| formula | symmetry | system | method | remark | result | experiment |
|---|---|---|---|---|---|---|
| tetragonal TlInBi2 | No. 123 | - | WC | - | theoretical band gap 0.0 eV | - |
| tetragonal Mo2N | No. 141 | - | SCAN | doubtful: it includes the strain energy of another functional's geometry | formation energy -0.3 eV per atom | formation enthalpy -69.61 kJ/mol (powder, 298 K, combustion calorimetry) |
| trigonal MnHgS2 | No. 156 | constrained to the CdHgS2 lattice | DFT-PBE | doubtful | density of states within about 0.2 eV of the Fermi level 0.018 states/eV per atom | - |
| anatase TiO2 | I41/amd | +1.2% uniaxial strain along [001] | rev-vdW-DF2 | - | energy relative to the unstrained cell 0.509 meV/atom; uniaxial stress, positive in tension 1.082 GPa | - |